Formula; Symmetry; Case; Theory; Remark; Result; measured
ilmenite FeTiO3; R-3; -; PBE+rVV10L; -; theoretical band gap 0.0 eV; -
MoSe2; -; sheet, -1% biaxial strain in its plane; PBEsol; without LO-TO splitting; top optical phonon 358 cm-1; -
2H-WSe2; P63/mmc; -1.6% uniaxial strain along [1-100]; GW (G0W0 from PBE); -; theoretical band gap 1.2 eV; unstrained WSe2 (layer-type, P63/mmc): band gap 1.2 eV
Al2ScLaO6; I-42m, no. 121; -; SCAN; -; theoretical band gap 3.5 eV; -
ZnB4Pb; Pmmm; -; optB88-vdW; doubtful: it relaxed to a cell whose proportions differ from the given one's by over 8%; energy of formation 0.6 eV/atom; -
ZrTaTi2Si4; Cmmm; -2.25% biaxial strain in the (001) plane, other dimensions held; PBEsol; -; "density of states within about 0.2 eV of the Fermi level 0.543 states/eV per atom; energy relative to the unstrained cell 14.32 meV/atom; mean in-plane stress, positive in tension -6.749 GPa"; -
ordered MoS1.5Se0.5; P-3m1, no. 164; +3% biaxial strain parallel to (0001); MACE-MPA-0+D3(BJ) (machine-learned potential); -; volume 19 Å³/atom; -
NbTaO5; Pmm2, no. 25; +0.5% [001] uniaxial strain; PBE; -; volume 13 Å³/atom; -
Ti2MoN3; Immm; -; PBE; -; volume 10 Å³/atom; -
MoN; P63/mmc; +1% biaxial strain in the (0001) plane; PET-OMAD-S (machine-learned potential); -; volume 10 Å³/atom; unstrained MoN (P63mc): volume 10.01 Å³/atom (diffraction)
ordered CdSe0.25Te0.75; P3m1, no. 156; +1% biaxial strain parallel to (0001); bond-order (force field); -; volume 33 Å³/atom; -
ordered Ge0.8Si0.2; I-4m2, no. 119; -; PBE; -; theoretical band gap 0.2 eV; Ge0.8Si0.2 (alloy, Fd-3m): band gap 0.86 eV (single crystal)
W4SSe7; Pm; -1% biaxial strain in the (001) plane; PET-OMAD-S+D3(BJ) (machine-learned potential); -; "energy relative to the unstrained cell 3.193 meV/atom; mean in-plane stress, positive in tension -2.767 GPa"; -
ilmenite-type NbLiO3; -; -; vdW-DF-cx; doubtful: it includes the strain energy of another functional's geometry; energy of formation -2.7 eV/atom; NbLiO3 (rhombohedral, R3c): formation enthalpy -1342 kJ/mol, or -2.782 eV/atom (powder, 298 K, oxide melt solution calorimetry with thermochemical cycle)
Fe6TiSi6; P6/mmm, no. 191; -; PW91; doubtful: it includes the strain energy of another functional's geometry; energy of formation -0.4 eV/atom; -
Bi2O2Se; I4/mmm; -1.5% uniaxial strain along [001]; PBEsol; -; "lattice constant a 3.886 Å; lattice constant c 11.97 Å; density 9.719 g/cm³; mean distance to the nearest neighbour 2.501 Å; shortest distance from O to its first shell of neighbours 2.313 Å; longest distance from O to its first shell of neighbours 2.313 Å"; unstrained Bi2O2Se (tetragonal layered, I4/mmm): a = 3.88, c = 12.16 Å
ordered ReSe1.5Te0.5; P3m1, no. 156; -; LDA; -; "density of states within about 0.2 eV of the Fermi level 0.852 states/eV per atom; largest spin moment on one atom 0.000 μB"; -
LiNaIn2Se4; I-4; -; PBEsol; -; hole mass (harmonic mean over directions) 0.480 m_e; -
Tl3ScC3; P6_3/mmc, no. 194; -; PBE; -; "density of states within about 0.4 eV of the Fermi level 0.272 states/eV per atom; shear modulus (Hill average) 36.27 GPa; Young's modulus (Hill average) 93.30 GPa; elastic constant C11 166.0 GPa; elastic constant C12 83.46 GPa; elastic constant C13 38.15 GPa"; -
ordered CdSe0.5Te0.5; P3m1, no. 156; -; r2SCAN; -; "lattice constant a 4.488 Å; lattice constant c 7.344 Å; density 5.592 g/cm³; mean distance to the nearest neighbour 2.706 Å; shortest distance from Cd to another atom 2.659 Å"; -
AlInO3; Pm-3m, no. 221; -; PW91; -; density of states within about 0.2 eV of the Fermi level 0.229 states/eV per atom; -
beta-Zn2V2O7; C2/m; +1% biaxial strain in the (010) plane; PBEsol; -; "longest distance from Zn to its first shell of neighbours 2.306 Å; strain normal to the (010) plane -1.244 %"; -
Ti; Fm-3m; -; PBE; -; volume 17 Å³/atom; Ti (P63/mmc): volume 17.64 Å³/atom (diffraction)
CoCdRbF5; Imma, no. 74; -; PBE+U; -; "lattice constant a 6.413 Å; lattice constant b 7.711 Å; lattice constant c 11.54 Å"; -